Computed values

Task: estimate the HISS+SOC result for PbCdS2 (C2/m, #12).
Answer: theoretical band gap 1.59 eV

Q: What does HSE06+D3(BJ) give for As4Se3Te3 (Cm, #8) (ε_biax = -1% in the (100) plane)?
A: The theoretical band gap is 0.81 eV.
Measurements on unstrained As2Se1.5Te1.5 (alloy, amorphous) find an optical gap of 0.94 eV (optical absorption edge).

Task: estimate the rMS-RPBEl result for fluorite-type lutetium dihydride (Fm-3m, #225).
Answer: theoretical band gap 0.00 eV
Experimentally, it has a band gap of 0 eV (cubic fluorite, metallic, no gap).

Task: estimate the HSE06 hybrid DFT result for MgPbSnSe3 (P3m1, #156).
Answer: theoretical band gap 0.52 eV

Task: estimate the DFT-LDA result for Sr2BaCaMg2P2As2 (Cm, #8).
Answer: theoretical band gap 1.01 eV

Q: What does HSE06 hybrid DFT give for Al2S2Se (Imm2, #44) (constrained to the Ga2S2Se lattice)?
A: The theoretical band gap is 2.17 eV.

Q: What does MS0 give for barium hypomanganate (Ba3Mn2O8) (R-3m, #166)?
A: The theoretical band gap is 2.25 eV.

Task: estimate the HISS+SOC result for CaScCuTe3 (P21/m, #11) (constrained to the SrScCuTe3 lattice).
Answer: theoretical band gap 1.13 eV

Task: estimate the HSE06 hybrid DFT result for TaPtGa (F-43m, #216).
Answer: theoretical band gap 1.64 eV

Q: What does HSE06 hybrid DFT give for Mg3ZnS4 (I-42m, #121) (constrained to the Mg3ZnSe4 lattice)?
A: The theoretical band gap is 3.47 eV.

Task: estimate the HSE06 hybrid DFT result for Cs2MgSnTe4 (I-42m).
Answer: theoretical band gap 1.93 eV

Q: What does r2SCAN meta-GGA give for LaRh2ZnIn2 (Cccm, #66)?
A: The theoretical band gap is 0.00 eV.

Task: estimate the HSE06 hybrid DFT result for MgAg2Cu (I4/mmm) (-1.2% biaxial strain in the (110) plane).
Answer: theoretical band gap 0.00 eV

Q: What does HSEsol give for Hf2TeSe3 (Cm, #8)?
A: The theoretical band gap is 0.43 eV.

Task: estimate the HSE06 hybrid DFT result for Al4Sb3As (R-3m, #166) (3 GPa).
Answer: theoretical band gap 0.00 eV

Q: What does HISS give for Ni2Cu2Sn (I4mm, #107)?
A: The theoretical band gap is 0.00 eV.

Task: estimate the r2SCAN+SOC result for SrLaZnIn (F-43m).
Answer: theoretical band gap 0.00 eV

Task: estimate the B3PW91 result for Ca3HgF8 (Pm-3m, #221).
Answer: theoretical band gap 5.52 eV

Task: estimate the optPBE-vdW result for BaAuIn3 (I4mm, #107) (ε_biax = -1% in the (110) plane).
Answer: theoretical band gap 0.00 eV

Task: estimate the HSE03 result for Nb4Rh4Sn3Sb (P-43m, #215) (ε_biax = -0.5% in the (111) plane).
Answer: theoretical band gap 0.00 eV

Task: estimate the r2SCANh result for CaMg5Se6 (Cm, #8).
Answer: theoretical band gap 3.82 eV

Q: What does r2SCAN meta-GGA give for gallium sesquitelluride (Ga2Te3) (I41md, #109) ((001) in-plane biaxial strain of +1.5%, no out-of-plane cell relaxation)?
A: The theoretical band gap is 1.36 eV.
Experimentally, unstrained Ga2Te3 (sphalerite, F-43m) has a band gap of 1.35 eV (298 K).

Q: What does r2SCAN meta-GGA give for Cu2CdSiSe4 (I-42m, #121)?
A: The theoretical band gap is 0.75 eV.

Task: estimate the r2SCAN meta-GGA result for CdZn2HgSe3Te (Cm, #8).
Answer: theoretical band gap 0.32 eV